Task: estimate the PET-OMat-S (machine-learned potential) result for AgTmS$_2$ (R-3m).
Answer: volume 21.1 Å³/atom

Task: estimate the BEEF-vdW result for C34H28N4 (C2/m) (at 3 GPa).
Answer: volume 8.8 Å³/atom
When C34H28N4 (C2/m) at ambient pressure is measured, the volume is 10.25 Å³/atom (296 K, diffraction).

Q: What does PET-OMAD-S (machine-learned potential) give for ordered SrMgZn$_{0.5}$Hg$_{1.5}$Si$_2$ (Cm) (Cm order with 50% unlike pairs)?
A: The volume is 21.3 Å³/atom.

Q: What does PBEsol give for wurtzite-kesterite Cu$_2$ZnSiS$_4$?
A: The volume is 17.6 Å³/atom.
Measurements on Cu2ZnSiS4 (Pmn21) find a volume of 18.26 Å³/atom (296 K, diffraction).

Task: estimate the r2SCAN+rVV10 result for In4Al2N5Sb (P3m1).
Answer: volume 16.2 Å³/atom

Task: estimate the PBEsol result for ZrTi$_2$SnS$_8$ (C2/m).
Answer: volume 21.0 Å³/atom

Q: What does mBEEF give for In$_6$P$_4$AsSb (P3m1) (at 3 GPa)?
A: The volume is 26.4 Å³/atom.

Task: estimate the r2SCAN+rVV10 result for ordered HfRuSi$_{0.5}$Ge$_{1.5}$ (Amm2).
Answer: volume 15.9 Å³/atom

Task: estimate the PBEsol result for NbMoSi$_2$C$_4$ (P3m1).
Answer: volume 11.8 Å³/atom

Q: What does r2SCAN give for ordered Ge$_{0.2}$Si$_{0.8}$C (Cm)?
A: The volume is 10.6 Å³/atom.

Q: What does LDA give for CoPd (Pmma) (-1.5% biaxial strain in the (001) plane)?
A: The volume is 12.1 Å³/atom.

Task: estimate the SevenNet-0 (machine-learned potential) result for Ag₂UF₆ (P6̄2m).
Answer: volume 14.6 Å³/atom

Q: What does PBEsol give for SrCaPd2O6 (Amm2)?
A: The volume is 11.6 Å³/atom.

Q: What does r2SCAN give for PtSi$_4$ (Ccce)?
A: The volume is 15.3 Å³/atom.

Task: estimate the PBEsol result for Ba4SbI5 (Immm).
Answer: volume 46.6 Å³/atom

Q: What does PBEsol give for NbV2Sb (Ama2)?
A: The volume is 15.7 Å³/atom.

Q: What does rVV10 give for C$_5$H$_4$N$_2$Se$_2$ (P2$_1$/m) (+1% biaxial strain in the (010) plane)?
A: The volume is 12.2 Å³/atom.

Q: What does PET-MAD-S 1.6 (machine-learned potential) give for ordered BaMnRhAs$_{1.5}$P$_{0.5}$ (C2)?
A: The volume is 20.6 Å³/atom.

Q: What does rev-vdW-DF2 give for InGaTe$_3$ (R3m)?
A: The volume is 28.7 Å³/atom.

Q: What does MACE-MPA-0+D3(BJ) (machine-learned potential) give for ordered ZnS$_{0.6}$Se$_{0.4}$ (R3m) (-2.25% uniaxial strain along [0001])?
A: The volume is 20.6 Å³/atom.

Task: estimate the r2SCAN result for LaAg$_2$O$_4$ (I4$_1$/a).
Answer: volume 13.8 Å³/atom

Task: estimate the PBEsol result for In2GaP2As (Cm).
Answer: volume 24.4 Å³/atom

Task: estimate the PET-OMat-S (machine-learned potential) result for Mo6Al7 (R-3m).
Answer: volume 15.0 Å³/atom

Q: What does r2SCAN give for Ba$_2$Bi$_2$O$_5$ (P2$_1$/c)?
A: The volume is 18.8 Å³/atom.

Task: estimate the PET-OMAD-S (machine-learned potential) result for CdLaCuAsP (Cm).
Answer: volume 21.5 Å³/atom

Task: estimate the r2SCAN result for MgCdHg$_4$S$_6$ (Cm) (+0.8% uniaxial strain along [100]).
Answer: volume 25.5 Å³/atom

Q: What does mBEEF give for Ca₂FeMoO₆ (Fm3̄m)?
A: The volume is 11.9 Å³/atom.
Experiment gives Ca2FeMoO6 (P21/c) a volume of 11.52 Å³/atom (diffraction).

Q: What does PBEsol give for chalcopyrite CuGaTe$_2$ (I-42d) (-0.5% uniaxial strain along [110])?
A: The volume is 26.7 Å³/atom.

Task: estimate the r2SCAN result for Ta3W2Mo3 (Imm2).
Answer: volume 16.5 Å³/atom

Q: What does r2SCAN+D3(BJ) give for alpha-O (C2/m) (started as C2/m)?
A: The volume is 17.8 Å³/atom.

Q: What does r2SCAN give for CaCu3SiGe3O12 (R-3)?
A: The volume is 9.1 Å³/atom.

Q: What does PET-OMAD-S (machine-learned potential) give for TiZn$_7$ (Fm-3m)?
A: The volume is 14.3 Å³/atom.